Crystal, Space group, Case, Theory, Remark, Result, observed
monoclinic ZrSn2S6, C2/m, "two-dimensional crystal, layer count 2", HSE06@PBE, -, calculated bandgap 1.85 eV, -
ZrTiS4, P21/m, "neutral Zr vacancy, 24-atom cell", GGA-PBEsol, -, mean radial shift ⟨Δr⟩ of the defect's first neighbours (negative if inward) -0.239 angstrom; maximum atomic displacement in the host lattice 1.331 angstrom, -
monoclinic W3Ge2Si4, C2/m, -, GGA-PBEsol, -, formation enthalpy -0.29 eV per atom, -
Zn4SeS3, P-43m, -, rSCAN, -, volume per atom 20.2 Å³/atom, -
tetragonal SnGeO4, P-421m, "(100) surface plane, 4.6 Å thin film", SevenNet-l3i5 (machine-learned potential), -, surface formation energy 0.64 J m⁻², -
TeO2, P43212, "(001) surface, 5.6 Å film", GGA-PBEsol, -, calculated minimum direct energy gap 1.253 eV, "bulk TeO2 (alpha-TeO2 (paratellurite), P41212): smallest direct gap 3.79 eV (powder, diffuse reflectance spectroscopy)"
monoclinic Ge5SSeTe3, Cm, "(010) surface plane, 8.2 Å thin film", HSE, -, valence band maximum below the vacuum level 5.22 eV, -
lautite (CuAsS), -, "(010) surface plane, 5.6 Å thin film", r²SCAN, doubtful: it includes the strain energy of another functional's geometry, surface formation energy 0.53 J m⁻², -
rhombohedral AgLi, R-3m, -, GGA-PBEsol, -, volume per atom 15.0 Å³/atom, AgLi (Pm-3m): volume 15.90 Å³/atom (diffraction)
monoclinic Al3GaP2As2, Pm, -, vdW-DF, -, formation enthalpy -0.62 eV per atom, -
trigonal Mn2P2As3Cl3, P31m, "two-dimensional crystal, layer number N = 1", GGA-PBEsol, doubtful, electron work function 5.78 eV, -
cubic Zn3CdTe4, P-43m, -, GGA-PBEsol, doubtful: it includes the strain energy of another functional's geometry, "E_mix (ref. CdTe and ZnTe, both F-43m) 9.783 meV/atom", -
rhombohedral Al3InAsSb3, R3m, "(11-20) surface plane, 17.3 Å thin film", PBEsol+D3(BJ), -, calculated bandgap 0.44 eV, -
cubic In4Sb3As, P-43m, "neutral Sb vacancy, 32 atoms per supercell, pure elements as reference", GGA-PBEsol, doubtful, formation energy 2.14 eV, -
CaH2O2, -, two-dimensional crystal, GGA-PBE, -, unit-cell parameter a 3.629 angstrom; vertical distance between the top and bottom atoms 4.218 angstrom, -
tetragonal NbAs, I41md, "(110) surface plane, 7.3 Å thin film", GGA-PBEsol, -, surface formation energy 2.16 J m⁻², -
monoclinic Sn2Ge2S5Se3, Cm, -, SevenNet-l3i5 (machine-learned potential), -, "arithmetic mean of the Voigt and Reuss shear moduli 19.11 GPa; Young's modulus E in the Hill approximation 48.67 GPa; maximum zone-centre vibrational frequency of the computational cell 301.2 cm-1; E_mix (ref. Sn4S5Se3 and Ge4S5Se3, both Cm) 8.351 meV/atom", -
ZrTiN2, P4/mmm, "neutral Ti-on-Zr antisite, 32-atom cell, from the pure elements", MACE-MPA-0 (machine-learned potential), -, formation energy -0.11 eV, -
orthorhombic YScInN3, Imm2, -, GGA-PBE, -, incompressibility 167 GPa, -
rhombohedral SnPbSi6, R3m, "(11-20) surface plane, 4.1 Å thin film", GGA-PBE, -, average nearest-neighbor distance ⟨dNN⟩ 2.464 angstrom; extent of the slab's atomic coordinates along the surface normal 2.538 angstrom; minimum nearest-neighbour distance 2.344 angstrom, -
cubic Mn3Al, Fm-3m, "(110) surface plane, 8.1 Å thin film", LDA, "not the ground state; doubtful: the cells may be in different spin or electronic states, so their differences needn't come from the stated change", magnetization M 0.71 μ_B/atom, -
hexagonal Al2CO, P-6m2, "(11-20) surface plane, 3.4 Å thin film", GGA-PBE, doubtful: it includes the strain energy of another functional's geometry, surface formation energy 1.07 J m⁻², -
orthorhombic GaB2N3, Imm2, "(100) surface plane, 4.1 Å thin film", GGA-PBEsol, -, surface formation energy 2.14 J m⁻², -
vacancy-ordered double perovskite Rb2PdCl6, Fm-3m, "(111) surface, 5.7 Å film", r²SCAN, -, valence band maximum below the vacuum level 7.05 eV, -
high-pressure cubic PdF2, -, -, GGA-PBEsol, -, volume per atom 12.2 Å³/atom, PdF2 (P42/mnm): volume 13.87 Å³/atom (diffraction)
2H-SiC, P63mc, "neutral Si vacancy, 48-atom supercell", r²SCAN, doubtful: the cell isn't fully relaxed, cell spin magnetic moment 2 Bohr magnetons; largest local spin magnetic moment μ_spin 0.275 Bohr magnetons, -
tetragonal RbAgO, I4/mmm, -, PBE0, -, calculated largest energy gap near the Fermi level 3.682 eV; calculated E_gap (HOMO-LUMO) 3.682 eV, -
PdBiSb, P-1, "(001) surface, 6.3 Å film", WC, -, electronic density of states near the Fermi level (within about 0.2 eV) 0.507 states/eV per atom, -
trigonal Se, P3221, "neutral Se vacancy, 27 atoms per supercell, pure elements as reference", GGA-PBE, doubtful: it relaxed to a cell whose proportions differ from the given one's by over 8%, formation energy 1.18 eV, -
ideal β-cristobalite GeO2, Fd-3m, -, HSE06+D3(BJ), -, calculated bandgap 4.61 eV, "GeO2 (rutile, P42/mnm): band gap 4.68 eV (10 K, optical absorption)"
monoclinic Cu3Al4, C2/m, "neutral Al vacancy (next to 7 Al and 5 Cu), 35-atom supercell", r²SCAN, -, electronic density of states near the Fermi level (within about 0.4 eV) 0.328 states/eV per atom, -
1T-TiSe2, -, "two-dimensional crystal, layer count 3", PBE+D3(BJ), -, cleavage energy Ecl 0.60 J m⁻², -